* InN₆Sc₃Y₂ (space group Pm, #6): PET-MAD-S 1.6 (machine-learned potential) mean atomic volume 14.9 Å³ per atom
* Fe4SbAs3S4 (space group P1): PBEsol mean atomic volume 14.4 Å³ per atom
* BaNiS₂ (space group P4/nmm, #129): PET-OMat-S (machine-learned potential) mean atomic volume 22.0 Å³ per atom [measured: volume = 21.82 Å³/atom (diffraction)]
* CaH2GeO4 (space group I-42d): MACE-MPA-0 (machine-learned potential) mean atomic volume 10.7 Å³ per atom